With hybrid DFT (HSE06), we obtain for CuNbO3 (C2/m) (-1% biaxial strain in the (001) plane) a unit-cell parameter a of 9.465 Å, a b of 8.463 Å, a c lattice constant of 6.901 Å, a theoretical density of 4.915 g cm⁻³, a mean nearest-neighbor separation of 1.838 Å and a minimum first-shell distance around Nb of 1.776 Å. Measurements on CuNbO3 (C2/m) find a = 9.499, b = 8.439, c = 6.768 Å (powder X-ray diffraction, on the paper's own axes).